Simulation summary

compound; space group; case; functional; V/N [Å³ per atom]; lab value
Nb3S4; P6_3/m; -; DFT (PBE); 19; -
BaSnS2; R-3m; -; PET-OMat-S (machine-learned potential); 30; BaSnS2 (P21/c): volume = 28.57 Å³/atom (diffraction)
HfPtSe4; P2/m; +0.8% biaxial strain parallel to (100); MACE-MPA-0+D3(BJ) (machine-learned potential); 23; -
SnCdO2; P4mm; under 3 GPa; CHGNet 0.3.0+D3(BJ) (machine-learned potential); 15; -
Be3ZnO4; Amm2; +2.25% uniaxial strain parallel to [010]; MACE-MPA-0 (machine-learned potential); 9; -
SnHgSeTe; Pmm2; -3% uniaxial strain parallel to [001]; SCAN; 28; -
α-Ti; -; -0.8% biaxial strain parallel to (10-10); GFN1-xTB (tight binding); 18; unstrained Ti (P63/mmc): volume = 17.66 Å³/atom (diffraction)
La2MgTl; Fm-3m; -; DFT (PBEsol); 30; -
CdZnS2; R3m; -2% biaxial strain parallel to (0001); optB88-vdW; 23; -
HgSiF6; P4/mmm; -; PBE+D3(BJ); 19; -
In2BAsBi2; P3m1; under 2 GPa; DFT (PBEsol); 27; -
In2PAs; P3m1; -; PET-OMat-S (machine-learned potential); 28; -
HAlO2; Pmn21; at 10 GPa; PBE+D3; 7; HAlO2 (Pmn21) at ambient pressure: volume = 7.05 Å³/atom (diffraction)
Si2SnGe; P31m; -1% biaxial strain parallel to (0001); r2SCAN meta-GGA; 24; -
Ru2Si; P6_3/mmc; under 6 GPa; DFT (PBEsol); 13; -
HfTiO4; P21/m; -; DFT (PBE); 12; -
LaRhSi3; I4mm; -; DFT (PBE); 18; -
PbZnSe2; P-6m2; -; DFT-LDA; 29; -
Ta2VC3; C2/c; -; DFT (PBEsol); 10; -
Si2CGe; P3m1; -; PET-MAD-S 1.6 (machine-learned potential); 15; -
Zr2Pd5Zn5; Cm; +0.8% biaxial strain parallel to (001); PET-OMat-S (machine-learned potential); 17; -
SnGeSi4N8; Pm; -; SevenNet-0 (machine-learned potential); 12; -
fluorite-type AuIn2; -; -; r2SCAN meta-GGA; 24; volume = 22.91 Å³/atom (diffraction)
InGaNSb; R3m; -2.4% uniaxial strain parallel to [0001]; DFT (PBEsol); 21; -